{"formula": "NiTm2BaO5", "sg": "Immm, No. 71", "xc": "r2SCAN+U", "remark": "4f moments left out", "largest atomic magnetic moment [μB]": 1.60, "volume magnetization μ_0M [T]": 0.00, "energy of the lowest non-ferromagnetic order relative to the ferromagnetic state [meV per magnetic atom]": -60}
{"formula": "AlPdTi", "sg": "P-62m, No. 189", "xc": "DFT-r2SCAN", "largest atomic magnetic moment [μB]": 0.57, "volume magnetization μ_0M [T]": 0.05, "magnitude of the spin polarization at the Fermi level [%]": 38, "energy of the lowest non-ferromagnetic order relative to the ferromagnetic state [meV per magnetic atom]": -8.7}
{"formula": "FeGe2", "sg": "I4/mcm, No. 140", "xc": "DFT-PBEsol", "largest atomic magnetic moment [μB]": 1.28, "volume magnetization μ_0M [T]": 0.00, "magnitude of the spin polarization at the Fermi level [%]": 0.0, "energy of the lowest non-ferromagnetic order relative to the ferromagnetic state [meV per magnetic atom]": -23, "measured": "ordered moment 1.2 μB (tetragonal Al2Cu type, for Fe)"}
{"formula": "CoLiPO4", "sg": "P21, No. 4", "xc": "r2SCAN+U", "remark": "the magnetic order is undecided", "largest atomic magnetic moment [μB]": 2.52, "volume magnetization μ_0M [T]": 0.41, "energy of the lowest non-ferromagnetic order relative to the ferromagnetic state [meV per magnetic atom]": 0.0, "measured": "CoLiPO4 (olivine, orthorhombic, Pnma): ordered moment 3.54 μB (single crystal, for Co, 2 K, single-crystal neutron diffraction), saturation moment per atom 0.5143 μB (along b, pulsed-field magnetization)"}
{"formula": "MnBa2SiO6", "sg": "Pmc21, No. 26", "xc": "r2SCAN+U", "largest atomic magnetic moment [μB]": 2.47, "volume magnetization μ_0M [T]": 0.00, "energy of the lowest non-ferromagnetic order relative to the ferromagnetic state [meV per magnetic atom]": -137}
{"formula": "Fe3Cl8", "sg": "P3121, No. 152", "xc": "r2SCAN+U+rVV10", "largest atomic magnetic moment [μB]": 4.03, "volume magnetization μ_0M [T]": 0.00, "energy of the lowest non-ferromagnetic order relative to the ferromagnetic state [meV per magnetic atom]": -8}
{"formula": "EuZnH4", "sg": "I41/a", "xc": "DFT-r2SCAN", "largest atomic magnetic moment [μB]": 6.67, "volume magnetization μ_0M [T]": 1.16, "energy of the lowest non-ferromagnetic order relative to the ferromagnetic state [meV per magnetic atom]": 7}
{"formula": "CoLiNaS2", "sg": "P3m1, No. 156", "xc": "r2SCAN+rVV10", "largest atomic magnetic moment [μB]": 2.32, "volume magnetization μ_0M [T]": 0.00, "energy of the lowest non-ferromagnetic order relative to the ferromagnetic state [meV per magnetic atom]": -61}
{"formula": "Pb3MnZr5", "sg": "P63/mcm, No. 193", "xc": "DFT-r2SCAN", "largest atomic magnetic moment [μB]": 1.94, "volume magnetization μ_0M [T]": 0.00, "magnitude of the spin polarization at the Fermi level [%]": 0.0, "energy of the lowest non-ferromagnetic order relative to the ferromagnetic state [meV per magnetic atom]": -10}
{"formula": "NiRb2As2", "sg": "Cmcm, No. 63", "xc": "DFT-r2SCAN", "largest atomic magnetic moment [μB]": 0.14, "volume magnetization μ_0M [T]": 0.04, "magnitude of the spin polarization at the Fermi level [%]": 56, "energy of the lowest non-ferromagnetic order relative to the ferromagnetic state [meV per magnetic atom]": 12}
{"formula": "CrB-type GaLa", "sg": "Cmcm, No. 63", "xc": "DFT-r2SCAN", "largest atomic magnetic moment [μB]": 0.03, "volume magnetization μ_0M [T]": 0.02, "magnitude of the spin polarization at the Fermi level [%]": 42}
{"formula": "BiMnNa", "sg": "P4/nmm, No. 129", "xc": "r2SCAN+rVV10", "largest atomic magnetic moment [μB]": 4.25, "volume magnetization μ_0M [T]": 0.00, "energy of the lowest non-ferromagnetic order relative to the ferromagnetic state [meV per magnetic atom]": -292, "measured": "ordered moment 4.58 μB (PbFCl type, for Mn, extrapolated to 0 K)"}